Calculated properties

We ran DFT-PBEsol on the (001) surface of zabuyelite (Li2CO3) (C2/c) (11.5 Å film) and found that its computed smallest direct gap is 5.206 eV. In experiments on bulk Li2CO3 (C2/c), the optical gap is 7.5 eV (roughly, between 7.1 and 7.6 eV by the onset's assumed shape, at 295 K, by reflection electron energy loss spectroscopy).
We ran DFT-PBEsol on a Ga$_{5}$InAs$_{6}$(010) slab (Cm) (12.2-Å-thick slab) and found that its computed smallest direct gap is 0.911 eV.
When a MgSiO$_{3}$(100) slab (C2/m) (18.8-Å-thick slab) is calculated with HSE06@PBE, the computed smallest direct gap is 6.403 eV. In the lab, bulk MgSiO3 (enstatite, Pbca) shows a band gap of 8.8 eV (300 K, normal-incidence specular reflectance).
When a SnSi$_{2}$Ge$_{3}$(11$\bar{2}$0) slab (P3m1) (film thickness: 4.1 Å, termination: H) is calculated with DFT (r2SCAN), the computed smallest direct gap is 2.297 eV.
We ran DFT-PBEsol on a rock-salt BaSe(001) slab (16.4-Å-thick slab) and found that its computed smallest direct gap is 1.719 eV. In experiments on bulk BaSe (NaCl structure, Fm-3m), the smallest direct gap is 3.66 eV (2 K, at X).
When a freestanding sheet of epsilon-InSe (2L) is calculated with DFT (LDA), the computed smallest direct gap is 0.991 eV. In the lab, InSe (P-6m2) shows an optical gap of 1.9 eV (film, 2 layers, 300 K, photoluminescence).
When a wolframite-type WMgO$_{4}$(001) slab (5.0-Å-thick slab) is calculated with DFT-PBE, the computed smallest direct gap is 4.405 eV. Measurements on bulk WMgO4 (wolframite, P2/c) find a band gap of 4.06 eV (direct, optical absorption).
We ran hybrid DFT (HSE06) on TiHfO$_{4}$ (P2$_{1}$) and found that its computed smallest direct gap is 4.071 eV.
When MoWO$_{6}$ (Pm) is calculated with DFT-PBE, the computed smallest direct gap is 2.325 eV.
When a freestanding sheet of PtSnS$_{4}$ (P2/m) (4L) is calculated with HSE06@PBE, the computed smallest direct gap is 1.963 eV.
When a CdBaSbF(100) slab (P4/nmm) (4.6-Å-thick slab) is calculated with DFT (r2SCAN), the computed smallest direct gap is 0.965 eV.
When a freestanding sheet of GaInS$_{2}$ (R3m) (4L) is calculated with HSE06@PBE, the computed smallest direct gap is 1.699 eV.